Relaxed structures from a DFT study of Br on O's site in LiNbO3 (R3c)

They can include metastable forms and reference structures, such as a clean host or a free molecule. Learned potentials proposed many of the starting structures, and made any amorphous part.

A periodic cell (BrLi16Nb16O47, charge +3), relaxed in DD-RSH-CAM with forces of up to 0.17 eV/Å left:
80
Lattice="-5.1376 -8.8986 0 -10.2753 0 0 -5.1376 -2.9662 -9.2559" pbc="T T T"
Nb -12.889 -10.675 -8.709
Nb -17.966 -10.369 -8.561
Nb -15.403 -6.116 -8.612
Nb -10.265 -5.935 -8.584
O -6.637 -2.96 -7.857
O -9.314 -10.677 -7.661
O -14.335 -7.293 -7.681
O -9.173 -7.19 -7.727
O -14.557 -4.559 -7.731
O -9.721 -4.432 -7.684
O -11.799 -2.781 -7.703
O -14.373 -10.632 -7.61
O -17.384 -8.893 -7.62
O -11.872 -6.342 -7.649
O -6.68 -6.169 -7.628
Li -9.947 -8.856 -7.237
O -11.876 -9.234 -7.116
Li -12.614 -4.536 -7.099
Li -15.354 -8.931 -6.928
Li -7.752 -4.477 -6.948
Nb -4.931 -3.339 -6.514
Nb -10.344 -2.954 -6.254
Nb -7.728 -7.395 -6.226
Nb -12.858 -7.314 -6.113
Br -11.586 -10.229 -5.682
O -8.846 -8.661 -5.403
O -11.378 -4.257 -5.393
O -6.114 -4.235 -5.42
O -8.743 -3.31 -5.362
O -15.985 -10.344 -5.325
O -13.904 -8.624 -5.314
O -16.405 -7.64 -5.305
O -8.31 -5.885 -5.339
O -13.542 -5.831 -5.306
O -13.838 -3.141 -5.338
O -11.281 -7.475 -5.146
Li -7.816 -10.34 -4.723
Li -10.276 -5.776 -4.688
Li -5.193 -5.891 -4.577
Li -8.422 -1.674 -4.507
Nb -15.481 -8.797 -3.891
Nb -12.833 -4.453 -3.89
Nb -7.72 -4.427 -3.93
Nb -10.227 -8.682 -3.787
O -7.131 -2.819 -3.167
O -12.213 -2.878 -3.052
O -4.165 -1.243 -3.122
O -6.806 -9.065 -2.995
O -14.821 -7.324 -2.999
O -11.815 -5.677 -2.997
O -6.669 -5.68 -3.049
O -9.297 -4.648 -2.986
O -4.177 -4.646 -3.001
O -9.325 -1.213 -2.996
O -11.809 -9.018 -2.919
O -9.502 -7.266 -2.91
Li -7.586 -7.334 -2.381
Li -10.23 -2.926 -2.361
Li -5.162 -2.904 -2.43
Li -12.842 -7.375 -2.319
Nb -2.528 -1.579 -1.687
Nb -5.131 -5.883 -1.595
Nb -7.722 -1.454 -1.625
Nb -10.194 -5.928 -1.539
O -8.735 -2.777 -0.784
O -3.606 -2.764 -0.766
O -8.408 -8.888 -0.731
O -13.451 -8.842 -0.734
O -11.257 -7.185 -0.704
O -6.199 -7.173 -0.714
O -13.811 -6.152 -0.672
O -10.917 -4.393 -0.701
O -5.782 -4.403 -0.715
O -6.13 -1.753 -0.704
O -11.257 -1.725 -0.733
O -8.632 -6.105 -0.573
Li -15.414 -8.879 -0.265
Li -7.686 -4.329 -0.116
Li -2.623 -4.449 -0.026
Li -5.248 -0.067 -0.049

A periodic cell (BrLi16Nb16O47, charge +2, net moment 1 μB), relaxed in DD-RSH-CAM with forces of up to 0.12 eV/Å left:
80
Lattice="-5.1376 -8.8986 0 -10.2753 0 0 -5.1376 -2.9662 -9.2559" pbc="T T T"
Nb -12.872 -10.606 -8.659
Nb -17.969 -10.383 -8.552
Nb -15.427 -6.099 -8.609
Nb -10.272 -5.932 -8.567
O -6.659 -2.926 -7.83
O -9.305 -10.689 -7.677
O -14.375 -7.27 -7.684
O -9.216 -7.214 -7.707
O -11.889 -6.25 -7.655
O -14.611 -4.525 -7.74
O -9.691 -4.435 -7.672
O -11.797 -2.788 -7.691
O -14.4 -10.649 -7.631
O -17.388 -8.888 -7.632
O -12.063 -8.939 -7.576
O -6.717 -6.165 -7.647
Li -10.073 -8.89 -7.253
Li -12.648 -4.528 -7.052
Li -15.367 -8.919 -6.924
Li -7.751 -4.483 -6.936
Nb -4.957 -3.336 -6.467
Nb -7.739 -7.41 -6.222
Nb -10.326 -2.965 -6.247
Nb -12.833 -7.34 -6.14
Br -11.418 -10.242 -5.573
O -8.8 -8.663 -5.351
O -11.349 -4.258 -5.37
O -6.108 -4.312 -5.421
O -8.712 -3.284 -5.354
O -15.989 -10.351 -5.34
O -13.901 -8.635 -5.338
O -16.399 -7.647 -5.318
O -8.324 -5.891 -5.348
O -13.52 -5.839 -5.334
O -13.818 -3.165 -5.347
O -11.271 -7.461 -5.17
Li -7.792 -10.353 -4.678
Li -10.271 -5.796 -4.67
Li -5.168 -5.929 -4.586
Li -8.305 -1.632 -4.536
Nb -15.464 -8.814 -3.909
Nb -12.836 -4.458 -3.891
Nb -7.716 -4.441 -3.916
Nb -10.231 -8.713 -3.77
O -7.13 -2.887 -3.078
O -4.154 -1.242 -3.07
O -6.788 -9.095 -3.018
O -14.808 -7.337 -3.023
O -11.825 -5.695 -2.997
O -6.677 -5.709 -3.045
O -4.186 -4.658 -3.014
O -9.314 -4.649 -3.006
O -12.238 -2.889 -3.042
O -9.288 -1.227 -3.025
O -11.814 -9.007 -2.893
O -9.514 -7.255 -2.927
Li -10.246 -2.915 -2.373
Li -5.154 -2.923 -2.399
Li -12.849 -7.381 -2.3
Li -7.595 -7.374 -2.34
Nb -2.542 -1.544 -1.653
Nb -10.204 -5.927 -1.552
Nb -5.139 -5.901 -1.599
Nb -7.717 -1.468 -1.606
O -6.177 -7.213 -0.758
O -8.738 -2.777 -0.77
O -3.6 -2.765 -0.751
O -8.37 -8.853 -0.748
O -13.454 -8.85 -0.729
O -11.253 -7.188 -0.704
O -13.809 -6.162 -0.684
O -10.924 -4.384 -0.714
O -5.773 -4.416 -0.707
O -11.246 -1.71 -0.734
O -6.113 -1.743 -0.698
O -8.638 -6.096 -0.605
Li -15.408 -8.882 -0.22
Li -7.691 -4.341 -0.083
Li -2.635 -4.459 -0.018
Li -5.199 -0.044 -0.031

A periodic cell (BrLi16Nb16O47, charge +1), relaxed in DD-RSH-CAM with forces of up to 0.11 eV/Å left:
80
Lattice="-5.1376 -8.8986 0 -10.2753 0 0 -5.1376 -2.9662 -9.2559" pbc="T T T"
Li -12.791 -7.43 -9.23
Nb -15.448 -6.1 -8.626
Nb -10.264 -5.926 -8.556
Nb -17.973 -10.39 -8.544
Nb -12.805 -10.408 -8.535
O -14.622 -4.526 -7.779
O -6.635 -2.86 -7.774
O -9.299 -10.68 -7.672
O -12.22 -8.858 -7.691
O -14.419 -7.26 -7.669
O -9.234 -7.233 -7.682
O -11.874 -6.207 -7.654
O -6.738 -6.16 -7.659
O -9.663 -4.429 -7.662
O -11.797 -2.789 -7.68
O -14.421 -10.64 -7.636
O -17.38 -8.882 -7.634
Li -10.189 -8.89 -7.196
Li -12.653 -4.539 -6.994
Li -7.741 -4.463 -6.972
Li -15.389 -8.917 -6.923
Nb -4.97 -3.37 -6.468
Nb -12.815 -7.41 -6.182
Nb -7.74 -7.422 -6.214
Nb -10.297 -2.957 -6.248
Br -11.288 -10.332 -5.415
O -13.477 -5.885 -5.367
O -6.1 -4.368 -5.426
O -11.319 -4.258 -5.371
O -8.689 -3.271 -5.352
O -13.791 -3.206 -5.373
O -15.998 -10.353 -5.332
O -13.884 -8.672 -5.332
O -8.757 -8.676 -5.311
O -16.383 -7.652 -5.327
O -8.329 -5.9 -5.344
O -11.243 -7.524 -5.22
Li -7.761 -10.386 -4.654
Li -10.272 -5.832 -4.675
Li -15.402 -5.964 -4.609
Li -8.251 -1.611 -4.524
Nb -15.455 -8.83 -3.905
Nb -12.823 -4.45 -3.901
Nb -7.717 -4.455 -3.91
Nb -10.218 -8.731 -3.742
O -6.771 -9.1 -3.012
O -14.798 -7.344 -3.031
O -9.513 -7.237 -2.958
O -11.818 -5.722 -3.02
O -6.687 -5.722 -3.032
O -4.186 -4.673 -3.038
O -9.324 -4.637 -3.021
O -12.249 -2.909 -3.05
O -7.13 -2.915 -3.046
O -9.28 -1.238 -3.018
O -4.133 -1.237 -3.015
O -11.802 -9.005 -2.872
Li -10.277 -2.911 -2.385
Li -5.132 -2.94 -2.376
Li -12.856 -7.389 -2.298
Li -7.616 -7.38 -2.268
Nb -10.234 -5.933 -1.575
Nb -5.124 -5.899 -1.606
Nb -7.713 -1.494 -1.581
Nb -2.562 -1.475 -1.583
O -6.155 -7.202 -0.752
O -8.712 -2.806 -0.754
O -13.456 -8.865 -0.716
O -8.324 -8.847 -0.723
O -11.256 -7.195 -0.706
O -13.792 -6.168 -0.699
O -8.657 -6.128 -0.663
O -10.938 -4.387 -0.733
O -5.743 -4.406 -0.718
O -3.581 -2.772 -0.723
O -11.218 -1.71 -0.735
O -6.094 -1.73 -0.693
Li -15.427 -8.884 -0.179
Li -2.637 -4.464 -0.015
Li -5.128 -0.004 -0.002

A periodic cell (BrLi16Nb16O47, net moment 1 μB), relaxed in DD-RSH-CAM with forces of up to 0.11 eV/Å left:
80
Lattice="-5.1376 -8.8986 0 -10.2753 0 0 -5.1376 -2.9662 -9.2559" pbc="T T T"
Li -12.804 -7.421 -9.232
Nb -15.423 -6.109 -8.657
Nb -17.936 -10.417 -8.611
Nb -10.271 -5.923 -8.555
Nb -12.814 -10.399 -8.54
O -6.653 -2.855 -7.784
O -9.309 -10.708 -7.674
O -12.207 -8.865 -7.687
O -14.396 -7.28 -7.682
O -9.26 -7.239 -7.689
O -11.882 -6.199 -7.652
O -14.661 -4.57 -7.676
O -9.656 -4.435 -7.66
O -11.799 -2.814 -7.686
O -14.43 -10.636 -7.638
O -17.419 -8.913 -7.606
O -6.762 -6.194 -7.636
Li -10.158 -8.927 -7.18
Li -12.685 -4.548 -6.986
Li -7.708 -4.472 -6.98
Li -15.401 -8.914 -6.945
Nb -4.947 -3.3 -6.482
Nb -7.715 -7.409 -6.272
Nb -10.316 -2.96 -6.259
Nb -12.825 -7.407 -6.185
Br -11.349 -10.329 -5.391
O -13.485 -5.887 -5.361
O -11.327 -4.265 -5.372
O -6.131 -4.313 -5.398
O -8.716 -3.274 -5.354
O -13.783 -3.193 -5.352
O -16.005 -10.358 -5.335
O -13.898 -8.67 -5.333
O -8.79 -8.663 -5.311
O -16.386 -7.656 -5.325
O -8.338 -5.905 -5.334
O -11.259 -7.51 -5.218
Li -7.768 -10.358 -4.668
Li -10.263 -5.831 -4.678
Li -15.413 -5.931 -4.642
Li -8.311 -1.636 -4.529
Nb -7.687 -4.485 -3.977
Nb -15.462 -8.814 -3.907
Nb -12.825 -4.444 -3.9
Nb -10.188 -8.742 -3.773
O -6.778 -9.096 -3.013
O -14.792 -7.339 -3.029
O -11.828 -5.729 -3.029
O -6.672 -5.727 -3.035
O -9.331 -4.662 -3.009
O -4.186 -4.661 -3.033
O -12.232 -2.915 -3.039
O -7.179 -2.913 -3.001
O -4.125 -1.26 -3.023
O -9.299 -1.23 -3.022
O -11.792 -9.003 -2.864
O -9.511 -7.278 -2.939
Li -10.25 -2.919 -2.387
Li -5.152 -2.943 -2.386
Li -12.83 -7.395 -2.305
Li -7.623 -7.375 -2.265
Nb -10.202 -5.883 -1.626
Nb -5.134 -5.894 -1.606
Nb -7.681 -1.503 -1.627
Nb -2.566 -1.479 -1.583
O -6.156 -7.207 -0.757
O -13.467 -8.862 -0.719
O -8.334 -8.853 -0.728
O -11.287 -7.166 -0.674
O -13.81 -6.155 -0.694
O -8.644 -6.133 -0.669
O -10.966 -4.4 -0.712
O -5.759 -4.401 -0.72
O -8.733 -2.764 -0.721
O -3.58 -2.777 -0.72
O -11.229 -1.7 -0.722
O -6.084 -1.731 -0.693
Li -15.416 -8.878 -0.183
Li -10.271 -8.876 -0.036
Li -2.619 -4.465 -0.003

A periodic cell (BrLi16Nb16O47, net moment 1 μB), relaxed in DD-RSH-CAM with forces of up to 0.19 eV/Å left:
80
Lattice="-5.1376 -8.8986 0 -10.2753 0 0 -5.1376 -2.9662 -9.2559" pbc="T T T"
Li -12.814 -7.458 -9.239
Nb -12.834 -10.406 -8.559
Nb -15.404 -6.053 -8.582
Nb -10.278 -5.921 -8.55
Nb -17.97 -10.397 -8.544
O -14.563 -4.546 -7.821
O -6.685 -2.869 -7.8
O -9.304 -10.68 -7.69
O -12.22 -8.853 -7.717
O -14.41 -7.286 -7.665
O -9.239 -7.229 -7.68
O -9.654 -4.424 -7.67
O -11.798 -2.79 -7.676
O -14.44 -10.631 -7.649
O -17.382 -8.884 -7.631
O -11.875 -6.192 -7.642
O -6.728 -6.158 -7.647
Li -10.198 -8.909 -7.242
Li -12.728 -4.509 -6.951
Li -7.749 -4.467 -6.975
Li -15.389 -8.919 -6.936
Nb -5.053 -3.352 -6.474
Nb -12.813 -7.422 -6.181
Nb -7.742 -7.419 -6.215
Nb -10.295 -2.972 -6.242
Br -11.286 -10.307 -5.423
O -6.121 -4.375 -5.37
O -11.262 -4.282 -5.365
O -8.671 -3.261 -5.361
O -16.001 -10.363 -5.327
O -13.886 -8.69 -5.331
O -8.745 -8.682 -5.309
O -16.381 -7.652 -5.326
O -13.484 -5.93 -5.349
O -8.335 -5.905 -5.342
O -13.692 -3.295 -5.34
O -11.235 -7.527 -5.224
Li -2.655 -1.534 -4.681
Li -15.401 -5.956 -4.61
Li -10.29 -5.839 -4.629
Li -8.25 -1.602 -4.534
Nb -15.459 -8.83 -3.908
Nb -12.865 -4.387 -3.942
Nb -7.702 -4.449 -3.911
Nb -10.209 -8.727 -3.737
O -6.768 -9.087 -3.007
O -14.798 -7.345 -3.03
O -9.512 -7.229 -2.973
O -11.794 -5.706 -3.035
O -6.695 -5.722 -3.016
O -4.191 -4.675 -3.016
O -9.316 -4.62 -3.027
O -12.235 -2.891 -3.026
O -7.117 -2.905 -3.046
O -9.278 -1.239 -3.019
O -4.132 -1.245 -3.02
O -11.799 -9 -2.867
Li -10.277 -2.92 -2.355
Li -5.134 -2.935 -2.369
Li -12.832 -7.356 -2.32
Li -7.641 -7.362 -2.254
Nb -10.283 -5.895 -1.602
Nb -5.122 -5.898 -1.602
Nb -7.713 -1.49 -1.587
Nb -2.554 -1.478 -1.583
O -6.149 -7.205 -0.754
O -8.701 -2.816 -0.774
O -13.457 -8.861 -0.723
O -8.342 -8.84 -0.747
O -11.276 -7.185 -0.711
O -13.796 -6.158 -0.689
O -8.678 -6.133 -0.693
O -10.925 -4.362 -0.731
O -5.748 -4.404 -0.709
O -3.578 -2.767 -0.718
O -11.218 -1.694 -0.727
O -6.092 -1.726 -0.693
Li -15.418 -8.881 -0.16
Li -10.271 -8.886 -0.017
Li -2.605 -4.444 -0.008

A periodic cell (BrLi16Nb16O47, charge -1), relaxed in DD-RSH-CAM with forces of up to 0.15 eV/Å left:
80
Lattice="-5.1376 -8.8986 0 -10.2753 0 0 -5.1376 -2.9662 -9.2559" pbc="T T T"
Li -12.877 -7.411 -9.23
Li -7.685 -7.377 -9.192
Nb -17.951 -10.408 -8.56
Nb -12.826 -10.381 -8.57
Nb -10.277 -5.938 -8.535
Nb -15.365 -5.843 -8.506
O -9.312 -10.743 -7.782
O -14.18 -4.476 -7.83
O -6.664 -2.869 -7.821
O -12.225 -8.858 -7.694
O -9.292 -7.265 -7.672
O -9.643 -4.442 -7.654
O -11.751 -2.782 -7.691
O -14.418 -10.632 -7.643
O -17.403 -8.936 -7.596
O -14.436 -7.183 -7.589
O -6.864 -6.259 -7.597
O -11.864 -6.194 -7.62
Li -10.145 -8.956 -7.165
Li -15.398 -8.857 -6.951
Li -7.734 -4.521 -6.97
Li -12.585 -4.475 -6.914
Nb -5.062 -3.523 -6.663
Nb -7.707 -7.349 -6.252
Nb -12.831 -7.418 -6.18
Nb -10.274 -2.948 -6.242
Br -11.212 -10.433 -5.435
O -6.142 -4.48 -5.396
O -11.273 -4.256 -5.367
O -13.773 -3.377 -5.383
O -8.665 -3.243 -5.354
O -16.015 -10.361 -5.327
O -13.886 -8.709 -5.342
O -8.771 -8.692 -5.318
O -16.39 -7.661 -5.304
O -13.468 -5.958 -5.276
O -8.407 -5.917 -5.292
O -11.243 -7.55 -5.226
Li -7.858 -10.414 -4.748
Li -15.411 -5.967 -4.595
Li -10.305 -5.826 -4.602
Li -8.181 -1.575 -4.53
Nb -12.879 -4.373 -3.956
Nb -15.453 -8.833 -3.906
Nb -7.669 -4.468 -3.939
Nb -10.163 -8.714 -3.806
O -6.738 -9.076 -2.972
O -14.793 -7.345 -3.026
O -11.797 -5.665 -3.025
O -6.689 -5.732 -3.008
O -4.198 -4.653 -3.004
O -9.296 -4.629 -3.009
O -12.246 -2.877 -3.044
O -7.105 -2.925 -3.045
O -9.264 -1.247 -3.041
O -4.093 -1.231 -3.003
O -11.783 -9.042 -2.936
O -9.535 -7.25 -2.946
Li -5.132 -2.902 -2.385
Li -12.778 -7.394 -2.329
Li -10.223 -2.914 -2.304
Li -7.657 -7.34 -2.241
Nb -5.105 -5.87 -1.599
Nb -10.293 -5.811 -1.574
Nb -7.674 -1.476 -1.615
Nb -2.562 -1.471 -1.586
O -13.428 -8.824 -0.807
O -6.152 -7.186 -0.758
O -8.695 -2.765 -0.783
O -8.345 -8.837 -0.745
O -11.281 -7.165 -0.721
O -13.798 -6.128 -0.68
O -8.675 -6.121 -0.663
O -5.758 -4.39 -0.71
O -10.916 -4.343 -0.671
O -3.554 -2.764 -0.704
O -11.203 -1.659 -0.694
O -6.066 -1.721 -0.702
Li -15.37 -8.776 -0.287
Li -10.266 -8.872 -0.036

A periodic cell (BrLi16Nb16O47, charge +6, atomic moments summing to 0.8 μB), relaxed in r2SCAN with forces of up to 0.22 eV/Å left:
80
Lattice="-5.1376 -8.8986 0 -10.2753 0 0 -5.1376 -2.9662 -9.2559" pbc="T T T"
Nb -15.452 -6.013 -8.79
Li -10.275 -2.945 -8.812
Nb -17.951 -10.38 -8.534
Nb -12.863 -10.38 -8.517
Nb -10.265 -5.886 -8.538
Li -10.249 -8.88 -8.349
O -17.348 -8.808 -7.681
O -11.951 -6.186 -7.701
O -14.527 -4.568 -7.654
O -14.507 -10.588 -7.605
O -9.38 -10.544 -7.568
O -12.122 -8.88 -7.566
O -14.55 -7.351 -7.64
O -9.281 -7.272 -7.646
O -6.777 -5.937 -7.636
O -9.635 -4.375 -7.602
O -11.838 -2.81 -7.608
O -6.643 -2.786 -7.614
Li -15.52 -9.003 -6.915
Li -12.625 -4.515 -6.937
Li -7.761 -4.274 -6.897
Nb -4.961 -3.316 -6.498
Nb -13.12 -7.394 -6.37
Nb -7.575 -7.149 -6.391
Nb -10.292 -2.943 -6.131
Br -10.302 -8.95 -5.789
O -6.135 -4.28 -5.357
O -16.128 -10.294 -5.302
O -13.816 -8.773 -5.32
O -8.706 -8.735 -5.304
O -16.34 -7.593 -5.348
O -11.133 -7.542 -5.324
O -13.507 -5.869 -5.348
O -8.402 -5.857 -5.34
O -11.29 -4.328 -5.303
O -13.813 -3.082 -5.305
O -8.602 -3.11 -5.282
Li -5.141 -5.917 -4.583
Li -10.209 -5.922 -4.537
Li -2.65 -1.5 -4.525
Li -7.872 -1.434 -4.444
Nb -15.492 -8.866 -3.92
Nb -12.835 -4.465 -3.914
Nb -7.654 -4.385 -3.933
O -14.746 -7.346 -3.056
O -6.724 -5.806 -3.065
O -4.258 -4.637 -3.058
O -12.004 -9.081 -2.983
O -6.825 -9.066 -2.977
O -11.866 -5.781 -2.984
O -9.374 -4.644 -3.007
O -12.176 -2.882 -3.002
O -7.026 -2.882 -3.005
O -4.15 -1.398 -2.962
O -9.288 -1.334 -2.999
O -9.566 -7.322 -2.933
Li -10.272 -2.961 -2.655
Li -7.645 -7.39 -2.366
Li -12.906 -7.35 -2.391
Li -5.145 -3.036 -2.376
Nb -10.303 -8.912 -2.214
Nb -5.164 -5.916 -1.728
Nb -10.193 -5.85 -1.636
Nb -2.52 -1.566 -1.594
Nb -7.846 -1.476 -1.593
O -8.593 -8.875 -0.791
O -11.168 -7.441 -0.806
O -5.98 -1.458 -0.801
O -6.203 -7.204 -0.695
O -13.836 -6.198 -0.663
O -11.092 -4.396 -0.683
O -5.741 -4.39 -0.702
O -8.697 -2.95 -0.706
O -3.524 -2.841 -0.657
O -13.568 -8.888 -0.626
O -8.646 -6.052 -0.595
O -11.114 -1.585 -0.649
Li -5.189 -8.76 -0.21
Li -2.705 -4.548 -0.12
Li -7.583 -4.449 -0.1

A periodic cell (BrLi16Nb16O47, charge +6, atomic moments summing to 0.9 μB), relaxed in r2SCAN with forces of up to 0.12 eV/Å left:
80
Lattice="-5.1376 -8.8986 0 -10.2753 0 0 -5.1376 -2.9662 -9.2559" pbc="T T T"
Nb -15.445 -6.007 -8.785
Li -10.275 -2.947 -8.812
Nb -17.958 -10.388 -8.533
Nb -12.869 -10.378 -8.52
Nb -10.263 -5.884 -8.541
Li -10.251 -8.883 -8.316
O -17.354 -8.81 -7.681
O -11.949 -6.187 -7.703
O -14.52 -4.569 -7.658
O -14.509 -10.588 -7.605
O -9.381 -10.55 -7.573
O -12.133 -8.877 -7.572
O -14.558 -7.354 -7.64
O -9.281 -7.268 -7.646
O -6.777 -5.931 -7.64
O -9.637 -4.376 -7.599
O -11.839 -2.811 -7.605
O -6.649 -2.781 -7.61
Li -15.53 -9.004 -6.918
Li -12.621 -4.519 -6.936
Li -7.764 -4.269 -6.892
Nb -4.963 -3.32 -6.503
Nb -13.125 -7.391 -6.375
Nb -7.573 -7.148 -6.397
Nb -10.292 -2.942 -6.133
Br -10.303 -8.943 -5.741
O -6.137 -4.287 -5.359
O -16.123 -10.293 -5.301
O -13.805 -8.773 -5.316
O -8.699 -8.731 -5.291
O -16.34 -7.594 -5.348
O -11.129 -7.525 -5.327
O -13.506 -5.866 -5.349
O -8.403 -5.857 -5.343
O -11.292 -4.322 -5.3
O -13.823 -3.071 -5.299
O -8.606 -3.112 -5.281
Li -5.14 -5.918 -4.581
Li -10.204 -5.901 -4.534
Li -2.636 -1.511 -4.518
Li -7.885 -1.443 -4.446
Nb -15.487 -8.86 -3.921
Nb -12.843 -4.466 -3.916
Nb -7.653 -4.395 -3.935
O -14.744 -7.342 -3.057
O -6.722 -5.808 -3.064
O -4.262 -4.637 -3.06
O -11.999 -9.085 -2.985
O -6.816 -9.065 -2.973
O -11.872 -5.777 -2.985
O -9.376 -4.652 -3.013
O -12.181 -2.882 -3.003
O -7.028 -2.887 -3.007
O -4.144 -1.394 -2.959
O -9.287 -1.332 -2.998
O -9.572 -7.325 -2.936
Li -10.274 -2.964 -2.704
Li -12.902 -7.356 -2.404
Li -7.648 -7.392 -2.375
Li -5.149 -3.032 -2.388
Nb -10.299 -8.91 -2.203
Nb -5.161 -5.916 -1.718
Nb -10.202 -5.851 -1.632
Nb -2.514 -1.567 -1.589
Nb -7.841 -1.48 -1.593
O -8.589 -8.875 -0.787
O -11.171 -7.44 -0.801
O -5.979 -1.466 -0.797
O -6.204 -7.206 -0.693
O -13.834 -6.195 -0.662
O -11.089 -4.397 -0.676
O -5.743 -4.387 -0.703
O -8.691 -2.954 -0.706
O -3.52 -2.84 -0.656
O -13.561 -8.888 -0.634
O -8.649 -6.055 -0.602
O -11.113 -1.585 -0.647
Li -5.187 -8.762 -0.224
Li -7.584 -4.451 -0.112
Li -2.697 -4.549 -0.121
